Simulation summary

- MgZrO3 (I4/mcm): LDA electron effective mass m* 0.33 m_0
- Ge2ZrO6 (Immm): HSE06 computed direct gap Eg,dir 2.555 eV
- α-Bi2O3: r²SCAN lattice constant a 5.881 angstrom, cell length b 8.178 angstrom, unit cell dimension c 7.497 angstrom, calculated density 9.308 g/cc, average nearest-neighbour interatomic distance 2.160 angstrom, angle between the a and c axes of the conventional cell 112.8 deg; vs expt.: a = 5.849, b = 8.166, c = 7.51 Å (monoclinic alpha, P21/c setting, on the paper's own axes), density 9 g/cm³ (bismite)
- SrTiO3 (R3m): GGA-PBE lattice constant a 5.581 angstrom, unit cell dimension c 6.860 angstrom, calculated density 4.939 g/cc, average nearest-neighbour interatomic distance 2.058 angstrom, shortest center-to-vertex distance in the O coordination polyhedron 1.898 angstrom, d_max from O to its first coordination shell 2.060 angstrom; vs expt.: SrTiO3 (Pm-3m): density 5.122 g/cm³ (293 K)
- ZnAl2P2I2 (C2): GGA-PBE lattice constant a 8.021 angstrom, cell length b 11.60 angstrom, unit cell dimension c 5.799 angstrom, calculated density 3.622 g/cc, average nearest-neighbour interatomic distance 2.435 angstrom, angle between the a and c axes of the conventional cell 132.3 deg
- YCo9Si2 (I41/amd): GGA-PBE net spin moment 0.8 Bohr magnetons per atom
- Zr3TaC4 (Pm-3m): r²SCAN E_f -1.0 eV/atom
- MgP2TiSe6 (C2): rev-vdW-DF2 (remark: not the ground state) net spin moment 0.1 Bohr magnetons per atom
- Al3PAsSb (P3m1): GGA-PBEsol lowest ω_opt(Γ) (< 0 if imaginary) 51.70 cm-1
- ScPb2TaO6 (Amm2), +1% strain along [001], no Poisson relaxation: MACE-MPA-0 (machine-learned potential) lowest ω_opt(Γ) (< 0 if imaginary) 40.46 cm-1
- NaCuS (P4/nmm), (001) biaxial strain, ε = +1%: r²SCAN hole eff. mass (directional harmonic avg.) 0.548 m_0, energy relative to the unstrained structure 0.910 meV/atom, average of the two in-plane principal stresses (tension taken as positive) 0.940 GPa
- V3SSe2Te3, free-standing 2D crystal: MACE-MPA-0 (machine-learned potential) (remark: doubtful: it includes the strain energy of another functional's geometry) E_f -0.6 eV/atom